Computed values

| Crystal | Symmetry | Theory | Longitudinal speed of sound [km/s] | Transverse speed of sound [km/s] | Debye temperature [K] | experimental value |
|---|---|---|---|---|---|---|
| SmCrO3 | Pnma | rev-vdW-DF2 | 6.53 | 3.53 | 521 | - |
| zinc tungsten oxide | P2/c | PBE+U | 5.05 | 2.42 | 354 | - |
| gamma-cuprous iodide | - | rev-vdW-DF2 | 3.27 | 1.56 | 171 | longitudinal speed of sound 2.797 km/s (zincblende, single crystal, 300 K, Hill average of single-crystal constants, ultrasonic pulse), Debye temperature 181 K (zincblende) |
| rock-salt LiCl | Fm-3m | BLYP | 5.08 | 2.88 | 358 | longitudinal speed of sound 5.26 km/s (298 K), transverse speed of sound 3.052 km/s (rock salt, 295 K, Hill average of measured single-crystal constants, ultrasonic pulse), Debye temperature 420 K |
| α-CsCl | Pm-3m | LAK | 3.13 | 1.74 | 176 | longitudinal speed of sound 2.82 km/s (CsCl type, 286 K, Hill average from single-crystal constants, ultrasonic pulse), transverse speed of sound 1.576 km/s (CsCl type, 293 K, Hill average from single-crystal constants, ultrasonic pulse), Debye temperature 175 K |
| sodium iodide | Fm-3m | r²SCAN+rVV10 | 2.97 | 1.70 | 174 | longitudinal speed of sound 2.731 km/s (NaCl structure, polycrystal, derived from elastic constants and density, VRH average), transverse speed of sound 1.518 km/s (NaCl structure, polycrystal, derived from elastic constants and density, VRH average), Debye temperature 164 K (calorimetric, near 0 K, from T^3 law) |
| spinel cadmium selenochromite | - | DFT (PBE) | 4.25 | 2.14 | 250 | Debye temperature 237 K (polycrystal, calorimetric, low-temperature heat capacity) |
| Li2Pd3B | P4_332 | optB86b-vdW | 4.77 | 2.08 | 294 | Debye temperature 228 K (from the heat capacity) |
| fluorite-type cobalt disilicide | Fm-3m | RPBE | 7.29 | 3.66 | 515 | Debye temperature 510 K |
| L12 Cu3Au | Pm-3m | DFT (PBE) | 4.13 | 1.96 | 273 | Debye temperature 285 K (calorimetric, low-temperature limit) |
| L12 TiRh3 | - | vdW-DF-cx | 6.44 | 3.63 | 497 | Debye temperature 526 K (calorimetric) |
| orthorhombic elemental iodine | - | DFT-LDA | 2.50 | 1.48 | 128 | Debye temperature 106 K (calorimetric, heat capacity Debye fit) |